Simulation summary

Calculations on the point defect P_O in monoclinic AsOF (space group P21/c) (12.5% P) with HSE06+D3(BJ) (remark: doubtful) yield a calculated largest Eg near the Fermi energy of 2.179 eV. With optB88-vdW, we obtain for the point defect Ru_Al (q = 0) (site 1 of 6) in orthorhombic WRuCu2Al6 (space group Amm2) (30-atom cell, from the pure elements) (remark: doubtful: it includes the strain energy of another functional's geometry) an E_f of 0.32 eV. Calculations on HfTi7N8 (space group C2/m) with MACE-MPA-0 (machine-learned potential) yield a formation energy of -1.78 eV/atom. With r²SCAN, we obtain for the (10-10) rhombohedral Ru5Ni surface (space group R32) (6.6 Å film) a specific surface energy of 3.31 J m-2. With SOGGA, we obtain for Sn substituting for In (12-fold site) in DyCoIn5 (space group P4/mmm) (1 in 20) a density of states within about 0.4 eV of the Fermi energy of 0.991 states/eV per atom, a spin polarisation near the Fermi level of -58.55 % and a highest spin magnetic moment among all atomic sites of 4.564 μB. Calculations on the (001) tetragonal Sc2IrO6 surface (space group P42/mnm) (9.3 Å film) with HSE yield an E_vac − EF of 3.99 eV. With HSE, we obtain for the point defect V_Y (q = 0) in rhombohedral YB (space group R-3m) (28-atom cell, B-rich) (remark: doubtful: it includes the strain energy of another functional's geometry) an E_f of 1.84 eV. With HSE, we obtain for Si substituting for P in Na3MgHP2O8 (space group P-1) (1 in 6) an a-axis lattice constant of 5.164 Å, a cell length b of 5.238 Å, a cell length c of 6.873 Å, an average of the 4 shortest interatomic distances from the doping site of 1.621 Å and a ΔV/V (per-atom volumes) of 1.294 %. Calculations on the point defect Cd_In (next to 2 Hg and 4 Te) in triclinic In2HgTe2 (space group P-1) (1 in 12) with HSE yield an energy of substitution of -0.05 eV. Calculations on the point defect In_Cd in rhombohedral CdHg2Zn2S5 (space group R3m) (1 in 4) with r²SCAN yield an energy of substitution of 0.71 eV. With GGA-PBEsol, we obtain for Hf substituting for La in LaAl4 (space group Immm) (1 in 5) an energy of substitution of 2.43 eV. Calculations on Sr substituting for La (11-fold site) in La5Ni5Cu2 (space group C2/m) (1 in 15) with r²SCAN yield a density of states within about 0.4 eV of the Fermi energy of 0.657 states/eV per atom. Calculations on the (110) orthorhombic W2Pt3Pd surface (space group Pmm2) (4.5 Å film) with r²SCAN yield a density of states within about 0.2 eV of the Fermi energy of 0.765 states/eV per atom. Calculations on the (10-10) trigonal MgCd2Zn3S6 surface (space group P31m) (17.6 Å film) with HSE yield a calculated electronic band gap of 3.21 eV. With r²SCAN, we obtain for orthorhombic Ba2La2CuAgO8 (space group Amm2) a density of states within about 0.4 eV of the Fermi energy of 0.246 states/eV per atom and a formation energy referenced to the I4mm phases of BaLaCuO4 and BaLaAgO4 of -8.270 meV per atom. Calculations on the (11-20) hexagonal HfAuIn surface (space group P-6m2) (4.7 Å film) with r²SCAN yield an E_vac − EF of 4.49 eV. With GGA-PBEsol, we obtain for the (010) orthorhombic MnFeGe surface (space group Pmmn) (5.7 Å film) a density of states within about 0.2 eV of the Fermi energy of 0.797 states/eV per atom, a spin polarisation near the Fermi level of -43.26 % and a highest spin magnetic moment among all atomic sites of 3.106 μB. Calculations on the (001) orthorhombic Ag2S surface (space group P212121) (10.6 Å film) with HISS (remark: doubtful: it includes the strain energy of another functional's geometry) yield a specific surface energy of 0.34 J m-2. With HSEsol, we obtain for the (101) tetragonal RhAuIn4 surface (space group P4/mmm) (14.8 Å film) a calculated electronic band gap of 0.00 eV. With LDA, we obtain for Co2PtNi6 (space group C2/m) a density of states within about 0.4 eV of the Fermi energy of 1.375 states/eV per atom, a spin polarisation near the Fermi level of -59.24 % and a highest spin magnetic moment among all atomic sites of 1.685 μB. With HSE, we obtain for orthorhombic Li2SrAsH (space group Cmcm) a formation energy of -0.85 eV/atom. With r²SCAN, we obtain for the point defect Cd_Al in orthorhombic In3AlAsSb3 (space group Pmm2) (1 in 4) (remark: doubtful) an energy of substitution of 0.48 eV. Calculations on RbPdF6 (space group R-3m) with r²SCAN+rVV10 yield an atomic volume of 15.2 Å3/atom. With MACE-MPA-0 (machine-learned potential), we obtain for a neutral Hf-on-Co antisite in HfCoP (space group Pnma) (24-atom cell, from the pure elements) an E_f of 2.77 eV. Calculations on the (001) orthorhombic V11Ru surface (space group Immm) (18.7 Å film) with SOGGA yield a density of states within about 0.2 eV of the Fermi energy of 1.319 states/eV per atom. Calculations on the (100) orthorhombic SrZn2InGa surface (space group Imm2) (8.7 Å film) with GGA-PBEsol yield an E_vac − EF of 3.69 eV. With HSE, we obtain for monoclinic BaSrHfS4 (space group P21/m) an atomic volume of 29.3 Å3/atom. Calculations on tetragonal Hf4FePt (space group P4/mcc) with PET-OMat-S (machine-learned potential) yield a lowest zone-centre optic mode frequency (negative when imaginary) of 62.46 1/cm. Calculations on the point defect V_Mn (q = 0) (13-fold site) in hexagonal Mn6BGe2 (space group P-62m) (27-atom cell, from the pure elements) with HSE (remark: doubtful: it includes the strain energy of another functional's geometry) yield an E_f of 0.94 eV. In experiments on bulk LaBS3 (Pna21), the band gap is 3.18 eV. With HISS, we obtain for the (100) surface of LaBS3 (space group P21/m) (10.0 Å film) a calculated direct band gap of 3.138 eV. With GGA-PBEsol, we obtain for tetragonal Pd10Au2SbAs (space group I4/mmm) a formation energy of -0.23 eV/atom. Calculations on Pd4Cu3As (space group I4/mmm) with optB88-vdW yield a density of states within about 0.4 eV of the Fermi energy of 0.424 states/eV per atom.